Computed values

Ni2HfSi2 (space group I4/mmm), under biaxial strain of +1.6% in the (001) plane, other dimensions fixed by PBE -> electronic density of states near the Fermi level (within about 0.2 eV) 0.517 states/eV per atom, E_strain 7.405 meV atom⁻¹, average in-plane normal stress (+ tensile, − compressive) 5.471 GPa
cubic NbCaO3, constrained to the SrNbO3 lattice by PBE -> electronic density of states near the Fermi level (within about 0.2 eV) 0.258 states/eV per atom
NiCo2Fe3 (space group P4/mmm) by WC -> electronic density of states near the Fermi level (within about 0.2 eV) 1.069 states/eV per atom, spin polarisation near the Fermi level -71.81 %, max. atomic spin moment m_s 2.774 μ_B
NiW2 (space group Fm-3m), on the lattice of NiCu2 by PBEsol -> electronic density of states near the Fermi level (within about 0.2 eV) 1.003 states/eV per atom, average v_F 4.562 10⁵ m/s, elastic stiffness constant C11 578.1 GPa, elastic stiffness constant C12 460.3 GPa, elastic stiffness constant C44 -72.79 GPa, max. atomic spin moment m_s 0.000 μ_B
NbHfSi2 (space group R-3m) by PBEsol -> electronic density of states near the Fermi level (within about 0.2 eV) 0.552 states/eV per atom, average v_F 4.094 10⁵ m/s
Li4In2GaAs (space group R-3m), +1.6% uniaxial strain along [11-20] by PBEsol -> electronic density of states near the Fermi level (within about 0.2 eV) 0.285 states/eV per atom, E_strain 0.558 meV atom⁻¹, uniaxial stress (tension positive) 0.631 GPa
InSc2 (space group P6_3/mmc) by LDA -> electronic density of states near the Fermi level (within about 0.2 eV) 1.524 states/eV per atom
WP (space group P-6m2) by PBEsol -> electronic density of states near the Fermi level (within about 0.2 eV) 0.384 states/eV per atom, average v_F 6.815 10⁵ m/s
NbHfPb2O6 (space group P4/mmm), (100)-plane biaxial strain: +2.25% by r2SCAN (remark: doubtful) -> electronic density of states near the Fermi level (within about 0.2 eV) 0.352 states/eV per atom
TiKSe2 (space group R3m) by PBEsol -> electronic density of states near the Fermi level (within about 0.2 eV) 0.499 states/eV per atom, average v_F 2.186 10⁵ m/s, spin polarisation near the Fermi level 35.79 %, max. atomic spin moment m_s 0.604 μ_B
Ni3PtGeSi3 (space group Pm), +1.5% uniaxial deformation along [100] by r2SCAN -> electronic density of states near the Fermi level (within about 0.2 eV) 0.270 states/eV per atom
ZrHf3C3As (space group Pmmm) by r2SCAN -> electronic density of states near the Fermi level (within about 0.2 eV) 0.206 states/eV per atom
HgCuNa (space group P-6m2) by RPBE (remark: doubtful: it relaxed to a cell whose proportions differ from the given one's by over 8%) -> electronic density of states near the Fermi level (within about 0.2 eV) 0.371 states/eV per atom, average v_F 8.890 10⁵ m/s, Voigt–Reuss–Hill shear modulus 17.12 GPa, Hill Young's modulus E_H 44.74 GPa, elastic stiffness constant C11 97.07 GPa, elastic stiffness constant C12 45.43 GPa
FeLaO3 (space group Pm-3m), pressure: 3 GPa by SCAN -> electronic density of states near the Fermi level (within about 0.2 eV) 0.326 states/eV per atom, spin polarisation near the Fermi level -44.73 %, max. atomic spin moment m_s 3.268 μ_B; vs measured: FeLaO3 (orthorhombic perovskite, Pnma) at ambient pressure: ordered moment 3.9 μB (for Fe)
VTaS5 (space group I4mm) by PBEsol -> electronic density of states near the Fermi level (within about 0.2 eV) 0.596 states/eV per atom
FeBi2RuO6 (space group C2/m) by PBE -> electronic density of states near the Fermi level (within about 0.2 eV) 0.552 states/eV per atom, spin polarisation near the Fermi level -43.88 %, max. atomic spin moment m_s 2.966 μ_B
CoFeBaAs2 (space group I-4m2), (100)-plane biaxial strain: +2.4% by PBE -> electronic density of states near the Fermi level (within about 0.2 eV) 0.589 states/eV per atom, E_strain 10.23 meV atom⁻¹, average in-plane normal stress (+ tensile, − compressive) 3.372 GPa
HfZrSe4 (space group R-3m), -1.5% biaxial strain in the (0001) plane by PBE -> electronic density of states near the Fermi level (within about 0.2 eV) 0.370 states/eV per atom
Nb2Zr3C5 (space group I4/mmm), pressure: 10 GPa by LAK -> electronic density of states near the Fermi level (within about 0.2 eV) 0.254 states/eV per atom
Sc2TiLaO6 (space group R32) by PBEsol -> electronic density of states near the Fermi level (within about 0.2 eV) 0.443 states/eV per atom, spin polarisation near the Fermi level 100 %, max. atomic spin moment m_s 0.846 μ_B
ReSnS4 (space group P-6m2) by LDA -> electronic density of states near the Fermi level (within about 0.2 eV) 0.368 states/eV per atom
CdPbSTe (space group P4/mmm), pressure: 2 GPa by rSCAN -> electronic density of states near the Fermi level (within about 0.2 eV) 0.110 states/eV per atom
PtNbS4 (space group P2/m), constrained to the VPtS4 lattice by LDA -> electronic density of states near the Fermi level (within about 0.2 eV) 0.631 states/eV per atom
NiCoFe2 (space group P2/m) by LDA -> electronic density of states near the Fermi level (within about 0.2 eV) 0.947 states/eV per atom, average v_F 2.800 10⁵ m/s, spin polarisation near the Fermi level -67.29 %, max. atomic spin moment m_s 2.683 μ_B
TiNbCSi (space group R3m) by SCAN -> electronic density of states near the Fermi level (within about 0.2 eV) 0.553 states/eV per atom, average v_F 4.516 10⁵ m/s
HfMoN2 (space group P-6m2) by LDA -> electronic density of states near the Fermi level (within about 0.2 eV) 0.426 states/eV per atom, average v_F 4.750 10⁵ m/s
CuCo2 (space group I4/mmm) by PBE -> electronic density of states near the Fermi level (within about 0.2 eV) 0.946 states/eV per atom, average v_F 3.414 10⁵ m/s, spin polarisation near the Fermi level -67.49 %, max. atomic spin moment m_s 1.588 μ_B
TiTaSi2 (space group Cmmm) by LDA -> electronic density of states near the Fermi level (within about 0.2 eV) 0.510 states/eV per atom
delta-Ga3Ni5, -1% uniaxial deformation along [001] by PBEsol -> electronic density of states near the Fermi level (within about 0.2 eV) 0.453 states/eV per atom, E_strain 0.489 meV atom⁻¹, uniaxial stress (tension positive) -1.471 GPa
GaPd2Li (space group Fm-3m), constrained to the LiPd2Sn lattice by PBEsol -> electronic density of states near the Fermi level (within about 0.2 eV) 0.478 states/eV per atom, average v_F 6.154 10⁵ m/s
Ti3NbSi2Ge2 (space group Pmm2), (001)-plane biaxial strain: +1.6% by r2SCAN -> electronic density of states near the Fermi level (within about 0.2 eV) 0.461 states/eV per atom, E_strain 6.845 meV atom⁻¹, average in-plane normal stress (+ tensile, − compressive) 4.538 GPa
Zr3WRu2Si3 (space group Amm2) by PBE -> electronic density of states near the Fermi level (within about 0.2 eV) 0.390 states/eV per atom